Calculated properties

At the Stillinger-Weber (force field) level, wurtzite ZnS (-4.5% uniaxial strain along [1-100]) shows a volume of 20 Å³/atom. Measurements on unstrained ZnS (P63mc) find a volume of 19.81 Å³/atom (diffraction).

According to rVV10, Pt2S3Te (space group P3m1) (-1.5% biaxial strain in the (0001) plane) has a density of states within about 0.2 eV of the Fermi level of 0.211 states/eV per atom, an energy relative to the unstrained cell of 4.397 meV/atom and a mean in-plane stress, positive in tension of -2.218 GPa.

At the GFN1-xTB (tight binding) level, monoclinic ordered Sn₀.₁Si₀.₃Ge₀.₆ (space group No. 8) shows a lowest optical phonon at the zone centre (negative if imaginary) of 38.17 cm⁻¹.

At the r²SCAN+D3(BJ) level, monoclinic ScSb₂Se₂S₂Br (space group No. 12) shows a shortest distance from Se to its first shell of neighbours of 2.677 Å and a longest distance from Se to its first shell of neighbours of 2.701 Å.